Simulation summary

Compound; Symmetry; Case; Functional; Remark; Result; expt.
Si5Ge3; No. 215; external pressure of 0.5 GPa; GW (G₀W₀@PBE); -; calculated band-gap energy 0.90 eV; -
strontium hydride iodide; No. 129; -; HSE06@PBE; -; calculated smallest direct gap 4.136 eV; -
AuPSn2O6; No. 25; -; PBE; -; average volume per atom 13.4 Å³/atom; -
Sr2CuCrO4; P4/mmm; -; r2SCAN; not the ground state; net magnetic moment μ 0.48 μB per atom; -
Hg4SSe3; No. 156; with the lattice vectors of Cd4SSe3; r2SCAN; -; "mean nearest-neighbor separation 2.614 Å; mean distance between the mercury site and the 4 closest atoms 2.630 Å"; -
Mg3Bi; No. 221; with the lattice vectors of Mg3Sb; r2SCAN; -; density of states N(E) averaged over approximately EF ± 0.2 eV 0.356 states/eV per atom; -
MgCdSn2O6; No. 146; -0.75% biaxial strain parallel to (11-20); PBE; -; average volume per atom 12.5 Å³/atom; -
Ge2Bi2Se5; No. 8; -; PBEsol; doubtful: the gap is so narrow that the bands may be inverted; me* 0.13 mₑ; -
Li4MgZnSiGeO8; Pm; at 3 GPa; PBEsol; -; "lattice parameter a 4.908 Å; length of lattice vector b 6.146 Å; unit-cell edge length c 5.370 Å; mass density 3.548 g/cm^3; mean nearest-neighbor separation 1.784 Å; shortest center-to-vertex distance in the Ge coordination polyhedron 1.755 Å"; -
Bi4Te3Se3; -; 2D sheet; PBE; -; ionization energy 5.65 eV; -
A7 antimony; -; starting from the R-3m structure; LDA; -; bulk modulus K 48 GPa; bulk modulus 39.7 GPa (298 K, high-pressure X-ray diffraction)
TaAs; I41md; -; HSE06; -; calculated band-gap energy 0.00 eV; -
ScInN2; No. 123; -; PET-OMat-S+D3(BJ) (machine-learned potential); -; average volume per atom 12.0 Å³/atom; -
CoNiGeSi; No. 11; +2% biaxial strain parallel to (010); PBEsol; -; "density of states N(E) averaged over approximately EF ± 0.2 eV 0.379 states/eV per atom; strain energy 4.079 meV per atom; average in-plane stress (tensile positive) 2.559 GPa"; -
LiCuIn2S4; No. 82; with the lattice vectors of LiCuIn2Se4; PBE; -; "mean nearest-neighbor separation 2.513 Å; mean distance between the sulfur site and the 4 closest atoms 2.572 Å"; -
MoVSe4; No. 187; -; rev-vdW-DF2; -; average volume per atom 20.3 Å³/atom; -
Sr2Y2CP2; No. 187; +1.5% [1-100] uniaxial strain; PBEsol; -; avg. transverse strain εT -0.543 %; -
Ga4P2AsSb; No. 82; +1.6% biaxial strain parallel to (110); PBEsol; -; "lattice parameter a 5.686 Å; unit-cell edge length c 11.45 Å; mass density 4.824 g/cm^3; mean nearest-neighbor separation 2.421 Å; shortest center-to-vertex distance in the As coordination polyhedron 2.480 Å; largest As–ligand distance in the first coordination shell 2.502 Å"; -
BaSnO3; Imma; -1.6% uniaxial strain along [001]; HSE06@PBE; -; calculated smallest direct gap 2.655 eV; unstrained BaSnO3 (cubic perovskite, Pm-3m): smallest direct gap 3.57 eV (single crystal, 300 K, STEM-EELS)
rutile TiO2; P42/mnm; +0.75% biaxial strain in the (001) plane; MACE-MPA-0 (machine-learned potential); -; frequency of the lowest Γ-point optical mode (negative values denote imaginary frequencies) -118.9 cm-1; -
Ti2Ag; I4/mmm; -; PBEsol; -; average volume per atom 16.5 Å³/atom; -
TiTaCSi; R3m; at 6 GPa; LAK; -; calculated band-gap energy 0.00 eV; -
BaCaTi2O6; Imm2; +1% biaxial strain in the (100) plane; PBEsol; -; "strain energy 1.938 meV per atom; average in-plane stress (tensile positive) 2.788 GPa"; -
Sc2IrCoO6; No. 99; -; rev-vdW-DF2; -; E_form -1.78 eV per atom; -
L10 PtZn; -; -3.6% biaxial strain parallel to (001); PBE; -; "lattice parameter a 2.771 Å; unit-cell edge length c 3.714 Å; mass density 15.16 g/cm^3; mean nearest-neighbor separation 2.700 Å; shortest center-to-vertex distance in the Pt coordination polyhedron 2.700 Å; largest Pt–ligand distance in the first coordination shell 2.771 Å"; unstrained PtZn (P4/mmm): a = 2.864, c = 3.51 Å (diffraction)
NiCu2Al; F-43m; at 3 GPa; PBEsol; -; frequency of the lowest Γ-point optical mode (negative values denote imaginary frequencies) 181.1 cm-1; -
LaCr2P2; No. 59; -; PBE; -; E_form -0.63 eV per atom; -
Ba2SbVO6; No. 123; -; PBE; -; "density of states N(E) averaged over approximately EF ± 0.2 eV 0.274 states/eV per atom; spin polarisation in the vicinity of the Fermi level 80.37 %; maximum site-projected spin moment 1.111 Bohr magnetons"; -
Cu4InGa3O8; No. 164; -2% biaxial strain parallel to (10-10); PBEsol; -; average volume per atom 11.4 Å³/atom; -
In3Ga2Sb3As2; No. 44; -; PET-OMAD-S (machine-learned potential); -; E_form -0.13 eV per atom; -
MoReTe4; No. 8; sheared by +2.25% between the [010] and [100] axes; PBE+D3(BJ); -; "mean nearest-neighbor separation 2.683 Å; shortest center-to-vertex distance in the Re coordination polyhedron 2.650 Å; largest Re–ligand distance in the first coordination shell 3.392 Å"; -
Hf3P2S3; No. 189; +1.2% [11-20] uniaxial strain; PBE; -; calculated band-gap energy 0.00 eV; -